Computed values

Ti₄ZrSiN₂ (P-6m2)
functional: PBEsol
remark: without LO-TO splitting
maximum zone-center phonon frequency (no LO-TO splitting): 596 cm-1

NaGaTe₂ (I4/mcm), constrained to the InGaTe₂ lattice
functional: PBEsol
average distance from each atom to its closest neighbor: 2.823 angstrom
average nearest-neighbor distance at the 10-coordinate Na site: 3.447 angstrom

hexagonal NbB₂, [11-20]–[0001] shear strain: +1.5%
functional: r2SCAN
theoretical band gap: 0.00 eV
experiment: unstrained NbB2 (P6/mmm): band gap = 0 eV (a metal, no gap)

RuCo₂PtRh₂Al₆ (Pmm2)
functional: TM
remark: doubtful: it includes the strain energy of another functional's geometry
heat of formation: -0.84 eV atom⁻¹

LaYSiN₂O₂ (P3m1)
functional: SevenNet-0 (machine-learned potential)
single-crystal elastic constant C11: 129.1 GPa
single-crystal elastic constant C12: 70.70 GPa
single-crystal elastic constant C13: 65.24 GPa
single-crystal elastic constant C33: 199.8 GPa
single-crystal elastic constant C44: -17.64 GPa

Mn₃Co₄Ga (P4/mmm)
functional: BLYP
magnetic moment: 1.52 μ_B/atom

Sc2PdSb3 (P-4m2)
functional: r2SCAN
remark: doubtful
D(E) averaged from about 0.2 eV below to about 0.2 eV above EF: 0.574 states/eV per atom

Ta3Co5 (Cmmm), at 16 GPa
functional: PBEsol
average volume per atom: 12.0 A^3/atom

C2H6Br5SeTa (Cmc21)
functional: HSE06+D3(BJ)
remark: doubtful
CBM effective mass: 3.28 m₀

NiTa2O6 (Cmmm)
functional: LDA
remark: not the ground state
magnetic moment: 0.22 μ_B/atom

Nb₄Si₃ (I4/mmm)
functional: PET-OMat-S (machine-learned potential)
VRH shear modulus G: 67.86 GPa
Hill-averaged Young's modulus: 179.7 GPa
single-crystal elastic constant C11: 243.6 GPa
single-crystal elastic constant C12: 117.4 GPa
single-crystal elastic constant C13: 120.7 GPa
single-crystal elastic constant C33: 345.0 GPa

LaRu₂AsP (I4mm)
functional: HSE06
theoretical band gap: 0.00 eV

C₁₄H₂₄N₂NiO₁₅P₄ (C2/c)
functional: PBEsol+SOC
theoretical band gap: 1.82 eV

Zn2InPN4 (I-4)
functional: PBEsol
remark: doubtful
mh* (harmonic average over directions): 0.966 m₀

SrCd₅Bi₄ (P-3m1), -1% strain applied along the [11-20] axis
functional: r2SCAN
average volume per atom: 31.0 A^3/atom

In₂Al₅As₆Bi (R3m)
functional: MACE-MPA-0 (machine-learned potential)
lowest optical phonon frequency at Γ (imaginary shown as negative): 21.23 cm-1